Simulation summary

compound	space group	case	functional	remark	result	measured
Ga<sub>2</sub>SiSe	I-42d, #122	(100) surface	r2SCAN meta-GGA	-	specific surface energy 0.8 J/m^2	-
Ba2ZrF8	Pnma	-	r2SCAN meta-GGA	-	total magnetic moment per atom 0.0 μB per atom	-
Sc<sub>7</sub>Sb<sub>2</sub>Te<sub>2</sub>	Imm2, #44	(130) surface	r2SCAN+rVV10	-	specific surface energy 1.0 J/m^2	-
half-Heusler ZrIrSb	-	-	HSE06 hybrid DFT	-	calculated E<sub>g</sub> (direct) 2.45 eV; calculated SOC-corrected band gap 1.91 eV	smallest direct gap 1.9 eV (powder, diffuse reflectance), optical gap 1.9 eV (diffuse reflectance)
erbium mercury sulfide Er<sub>2</sub>HgS<sub>4</sub>	Fd-3m, #227	-	HSE06 hybrid DFT	4f levels left out	calculated E<sub>g</sub> (direct) 1.20 eV; calculated SOC-corrected band gap 1.16 eV	-
rhodium tin arsenide Rh<sub>2</sub>SnAs	Pmn2<sub>1</sub>, #31	(011) surface	r2SCAN meta-GGA	-	specific surface energy 1.3 J/m^2	-
T1-phase sodium niobate	-	-	HSE06 hybrid DFT	-	calculated energy band gap 3.1 eV	NaNbO3 (Pbcm): band gap 3.48 eV
copper germanium telluride	Cc, #9	-	r2SCAN meta-GGA	-	density ρ 6.01 g/cm^3; E<sub>hull</sub> (compound itself excluded from the hull) 15 meV/atom; atomization energy per atom 3.20 eV/atom	Cu2GeTe3 (phase not stated): density 5.92 g/cm³
Sr<sub>3</sub>Cu<sub>2</sub>Sc<sub>2</sub>O<sub>5</sub>S<sub>2</sub>	I4/mmm, #139	-	PBE0	-	calculated E<sub>g</sub> (direct) 3.76 eV; density ρ 4.82 g/cm^3; E<sub>hull</sub> (compound itself excluded from the hull) 21 meV/atom	band gap 3.14 eV (undoped)
lanthanum titanium oxide La<sub>2</sub>TiO<sub>5</sub>	Pnma, #62	(210) surface	r2SCAN meta-GGA	-	specific surface energy 0.7 J/m^2	-
AgSbSO2F6	P21/c	-	r2SCAN meta-GGA	-	STH level depth 1.90 eV; self-trapping energy for holes 0.88 eV; activation energy for hole hopping 0.266 eV	-
barium yttrium oxide Ba<sub>3</sub>Y<sub>2</sub>O<sub>6</sub>	I4/mmm, #139	(001) surface	the study of adsorption in HSE06 (starting from r2SCAN's structures)	-	E<sub>ads</sub>(F) from HSE06 0.62 eV	-